Compound	Space group	Case	Method	Remark	Result	expt.
CuNa5O2S	P4/mmm	Mg_Cu defect, 1 out of 4	r2SCAN	-	unit-cell parameter a 4.514 Å; c lattice constant 8.209 Å; average bond length at the dopant site (2 nearest neighbors) 1.850 Å; ΔV_atom/V_atom 1.359 %	-
CoFeVTi	F-43m	Sc_Ti defect, 1 out of 8	r2SCAN	doubtful	density of states within about 0.4 eV of the Fermi energy 0.769 states/eV per atom; near-EF spin polarization 43.91 %; total spin moment ms of the cell 12.76 μB; largest local magnetic moment (spin contribution) 1.741 μB	-
huntite-type Al3ErB4O12	-	V_B^0 defect (site 1 of 2), supercell size: 40 atoms, reference: pure elements	PBEsol	doubtful	formation energy E_f 11.1 eV	-
Al2CoLaMg	P4/mmm	Al_La^0 defect, supercell size: 30 atoms, reference: pure elements	r2SCAN	-	formation energy E_f 2.7 eV	-
(110) AgPdSr2 surface	Fm-3m	7.9 Å thick film	HSE06	-	calculated band gap Eg 0.0 eV	-
(001) ordered Ge0.4Si0.6 surface	C2/c	9.3 Å thick hydrogen-passivated film	N12-SX	-	calculated band gap Eg 2.1 eV	-
CaBaLi2P2	P-3m1	Cs_Ba defect, 1 out of 4	r2SCAN	-	unit-cell parameter a 4.439 Å; c lattice constant 7.950 Å; average bond length at the dopant site (14 nearest neighbors) 3.649 Å; ΔV_atom/V_atom 2.397 %	-
Cu2MgBa	R-3m	-	r2SCAN	-	volume 25 Å³/atom	-
Al3IrTi	Pm-3m	H_i^0 defect, supercell size: 30 atoms, reference: pure elements	BLYP	doubtful: it includes the strain energy of another functional's geometry	formation energy E_f 1.0 eV	-
(110) SnCo2Zr2 surface	Cmmm	11.2 Å thick film	r2SCAN	-	density of states within about 0.2 eV of the Fermi energy 0.920 states/eV per atom	-
(100) TaZn2N3 surface	Cmc2_1	4.9 Å thick film	r2SCAN	-	calculated band gap Eg 2.3 eV	TaZn2N3 (alloy, P63mc): band gap = 2.4 eV (film, UV-Vis absorption)
TaSe4	P4/mcc	-	PBEsol	-	ΔHf -0.5 eV/atom	-
CaPtP	P-6m2	-	r2SCAN	-	unit-cell parameter a 4.035 Å; c lattice constant 4.244 Å	-
Ga3In2ScN6	P3m1	-	r2SCAN	-	unit-cell parameter a 3.358 Å; c lattice constant 16.30 Å	-
ZnCrSF5	P1	Ga_Zn defect (4-fold site), 1 out of 4	PBEsol+DMFT	-	max. long-lived d moment (PM state) 2.937 μB; maximum short-time (τ = 0) d-shell moment 3.015 μB	-
Zn3Se2Te	F222	-	Stillinger-Weber (force field)	-	second-order elastic constant C44 33.67 GPa; ν_VRH 0.316; polycrystalline longitudinal elastic wave velocity vl 4.628 km/s; vt (polycrystal) 2.401 km/s; Debye temperature derived from elastic moduli 274.6 K	-